Computed values

Formula	Space group	Case	Theory	Remark	Result	experiment
Pb₅Si₃	Cm	-	DFT (r2SCAN)	-	density ρ 7.106 g/cm3; average nearest-neighbor distance 2.722 Å; unit-cell parameter a 15.07 Å; unit-cell edge length b 4.461 Å; lattice constant c 7.896 Å; lattice parameter β (conventional cell) 99.43 deg	-
Ni₅AuSn₆	R3̄	pressure: 4 GPa	DFT (r2SCAN)	-	unit-cell parameter a 6.888 Å; lattice constant c 15.20 Å; density ρ 9.597 g/cm3; average nearest-neighbor distance 2.530 Å; shortest Ni–X distance (X in the first shell) 2.516 Å; longest center-to-vertex distance in the Ni coordination polyhedron 2.710 Å	-
LiCu₂VS₃Se	Cm	-	HLE16	doubtful	hole conductivity effective mass (directional harmonic mean) 1.097 m0	-
Ag₃Tl₂BiO₆	C2/m	(100) biaxial strain, ε = +0.8%	DFT (r2SCAN)	without LO-TO splitting	highest Γ-point phonon frequency 533 cm-1	-
isoferroplatinum (FePt₃)	-	(001) biaxial strain, ε = -0.8%	DFT (PBEsol)	not the ground state	V/N 14.3 Å^3/atom	unstrained FePt3 (Pm-3m): volume = 14.42 Å³/atom (diffraction)
ordered PbGe₀.₂₅Sn₀.₇₅	Cmm2	-	r2SCAN+SOC	-	DOS within ~0.2 eV of EF 0.145 states/eV per atom	-
WTi₂Ru₅	Fmm2	-	PET-OMAD-S (machine-learned potential)	without LO-TO splitting	highest Γ-point phonon frequency 303 cm-1	-
BaMnWO6	P312	+2% uniaxial strain along [11-20]	DFT (r2SCAN)	-	largest atomic spin magnetic moment 2.658 Bohr magnetons; total energy per atom referenced to zero strain 2.555 meV per atom; axial stress under uniaxial loading (tensile positive) 2.883 GPa	-
Ta2CB	P-6m2	-	r2SCAN+D3(BJ)	-	DOS within ~0.2 eV of EF 0.253 states/eV per atom; mean Fermi speed 6.148 10⁵ m/s; Drude plasma energy ħω_p averaged over directions 4.501 eV; bare in-plane plasma frequency ωp,ab 3.182 eV; Drude plasma energy ħω_p along the c axis 6.366 eV; directionally averaged resistivity–mean free path product 17.88 10⁻¹⁶ Ω m²	-
V2MoRh	Fm-3m	-	DFT (PBEsol)	-	Drude plasma energy ħω_p averaged over directions 4.935 eV; directionally averaged resistivity–mean free path product 6.896 10⁻¹⁶ Ω m²; Poisson's ratio (Voigt–Reuss–Hill average) 0.324; longitudinal sound speed in the polycrystalline material 6.464 km s⁻¹; vt (polycrystal) 3.300 km s⁻¹; Debye characteristic temperature from elastic data 461.4 K	-
HfZr2Ti6CN2	Cm	-	HSE03	-	DOS within ~0.4 eV of EF 0.512 states/eV per atom; mixing energy relative to Zr₃Ti₆CN₂ and Hf₃Ti₆CN₂ in the C2/m structure -0.840 meV per atom	-
LuRuZn2	I4/mmm	-	DFT (PBEsol)	-	V/N 15.7 Å^3/atom	-